In2S2Se (R-3m, rhombohedral), in the unit cell of Sb2S2Se by HSE03 -> calculated band gap E_g 1.17 eV
VCrPt6 (P4/mmm, tetragonal), under biaxial strain of +0.75% in the (001) plane by BEEF-vdW -> calculated band gap E_g 0.00 eV
Hg2Zn5S7 (R3m, rhombohedral) by r2SCAN+rVV10 -> conduction-band effective mass 0.17 m₀
CoAl2 (Fm-3m, cubic) by MACE-MPA-0 (machine-learned potential) -> lowest optical phonon frequency at Γ (imaginary shown as negative) 225.2 cm-1
NiAgAl2 (Fm-3m, cubic) by EAM (force field) (remark: without LO-TO splitting) -> maximum zone-center phonon frequency (no LO-TO splitting) 216 cm-1
ScTeCl (Pmmn, orthorhombic) by r2SCAN+D3(BJ) -> atomic volume 28.6 Å3/atom
orthorhombic TiNiSi (Pnma), +3.6% shear strain between [010] and [001] by r2SCAN meta-GGA -> DOS near E_F (about ±0.4 eV) 0.477 states/eV per atom, total energy per atom referenced to zero strain 6.574 meV/atom, τ_shear 4.509 GPa
Sc8Se3 (R-3m, rhombohedral) by r2SCAN+rVV10 -> D_calc 3.890 g/cm3, mean nearest-neighbor separation 2.887 Å, cell length a 3.577 Å, c 68.96 Å, first-shell ⟨d⟩ at the Sc site 2.971 Å
C40 TiSi2 (P6222), at 1.5 GPa by DFT-LDA -> atomic volume 13.4 Å3/atom [lab value: TiSi2 (Fddd) at ambient pressure: volume = 14.14 Å³/atom (diffraction)]
Ti3Se4 (C2/m, monoclinic), external pressure of 6 GPa by HSE06 hybrid DFT (remark: doubtful: a missing or small moment may come from starting with too little spin, or none) -> largest local magnetic moment (spin contribution) 0.005 Bohr magnetons
SrSc2TiO6 (P4/mmm, tetragonal) by r2SCAN meta-GGA (remark: doubtful) -> conduction-band effective mass 1.27 m₀
ordered Pb2SnSe0.5Te2.5 (P3m1, trigonal) by HSE06 hybrid DFT -> calculated band gap E_g 0.64 eV